[PET-OMat-S (machine-learned potential)] Pt3Fe (P4/mmm, No. 123), +1.6% [100] uniaxial strain: cell volume per atom = 15 Å3/atom [experiment: unstrained Pt3Fe (Pm-3m): volume = 14.42 Å³/atom (diffraction)]